LDA gives Bi5SbSe3Te3 [#156] a formation energy of -0.25 eV per atom.
revPBE gives InVSe4 (indium vanadium selenide) [#65] (pressure: 5 GPa) a net magnetic moment of 0.10 μB per atom.
AM05 predicts that SnGeSe2 [#123] has a computed band gap of 0.00 eV.
r²SCAN predicts that HfZr2GeO8 [#8] (remark: doubtful: it includes the strain energy of another functional's geometry) has a formation energy of -3.18 eV per atom.
vdW-DF-C09 predicts that tetragonal SrHfO3 has a formation energy of -3.81 eV per atom. Experiment gives SrHfO3 (monoclinic) a formation enthalpy of -1827 kJ/mol, or -3.787 eV/atom.
PBEsol predicts that TaW3Si8 [I4/mmm] (+3% uniaxial strain along [001]) has a density of states within about 0.4 eV of the Fermi level of 0.244 states/eV per atom.
PBEsol predicts that InGaO3 (indium gallium oxide) [#194] has a volume of 11.8 Å³ per atom. In the lab, it shows a volume of 11.42 Å³/atom (diffraction).
MS2 gives Sr3CaPtO6 (strontium calcium platinum oxide) [#167] a hole mass (harmonic mean over directions) of 1.783 m_e.
r²SCAN gives the Ag-Cu-Al compound Ag3Cu3Al2 [#166] a volume of 14.4 Å³ per atom.
PBE predicts that TaSiC2 [#156] has a density of states within about 0.4 eV of the Fermi level of 0.333 states/eV per atom.
PBE predicts that Li2Mn3VO8 (lithium manganese vanadium oxide) [#12] has a volume of 10.1 Å³ per atom.
PBE gives SrPbGe2O6 [#123] a density of states within about 0.2 eV of the Fermi level of 0.010 states/eV per atom.
PBE predicts that β-AuMn (remark: not the ground state) has a net magnetic moment of 2.08 μB per atom.
PBEsol predicts that TiSi2O6 [#21] (pressure: 2 GPa) (remark: without LO-TO splitting) has a highest zone-center phonon frequency of 1171 cm⁻¹.
PBE gives DyV6P6 [P6/mmm] a lattice constant a of 5.158 Å and a lattice constant c of 7.828 Å.
PBE+D3(BJ) gives TiPtS2Se2 [#10] (constrained to the SnPtS2Se2 lattice) (remark: without LO-TO splitting) a highest zone-center phonon frequency of 286 cm⁻¹.
PET-OMat-S (machine-learned potential) gives a two-dimensional crystal of CuO (copper oxide) a mean in-plane Young's modulus of the sheet of 77.06 N/m.
PET-OMat-S (machine-learned potential) predicts that TaVO4 [P21/c] has a volume of 11.6 Å³ per atom.
rev-vdW-DF2 gives MoTeO6 [#31] (-2% equibiaxial strain in (010)) a lattice constant a of 3.704 Å, a lattice constant b of 13.91 Å, a lattice constant c of 3.733 Å, a density of 5.517 g/cm³, a mean distance to the nearest neighbour of 1.837 Å and a shortest distance from Te to its first shell of neighbours of 1.835 Å.
PBE+D3(BJ) gives WHfS4 (tungsten hafnium sulfide) [#187] a volume of 19.2 Å³ per atom.
optB88-vdW gives C15 KBi2 a formation energy of -0.36 eV per atom.
PET-OMat-S (machine-learned potential) predicts that the Co-Pt-Al compound CoPtAl2 [#26] has a volume of 14.0 Å³ per atom.
PBE gives BaSrTi2O6 [Amm2] an energy relative to the Pmm2 order of 3.029 meV/atom.
MACE-MPA-0 (machine-learned potential) gives SnGe4S5 [#8] a formation energy of -0.25 eV per atom.
PBE gives chalcopyrite ZnGeAs2 (-2% uniaxial deformation along [001]) an energy relative to the unstrained cell of 1.972 meV/atom and a uniaxial stress, positive in tension of -1.298 GPa.
LDA gives ScInN2 [R-3m] a volume of 11.5 Å³ per atom.
PBE+D3(BJ) predicts that t-Se ((0001) plane strained biaxially by +1%, remaining dimensions unchanged) (remark: doubtful) has a static dielectric constant of 24.0. In the lab, unstrained Se (hexagonal (grey, metallic), P3121) shows a static permittivity of 8.5 (at 3.3 cm wavelength).
SevenNet-l3i5 (machine-learned potential) gives YRu3Si2 (yttrium ruthenium silicide) [#191] a volume of 16.3 Å³ per atom.
PBE predicts that the K-Co-Pb compound K4Co7Pb2 [#166] has a formation energy of 0.56 eV per atom.
PBE gives SnGeSi2O8 [P2/m] a volume of 9.5 Å³ per atom.
r²SCAN predicts that delafossite CuTaN2 (-0.8% equibiaxial strain in (10-10)) has a volume of 12.3 Å³ per atom. Measurements on unstrained CuTaN2 (R-3m) find a volume of 12.38 Å³/atom (293 K, diffraction).
PBE gives SrCaHf2O6 (strontium calcium hafnium oxide) [#123] (constrained to the SrPbHf2O6 lattice) (remark: doubtful) a computed band gap of 3.67 eV.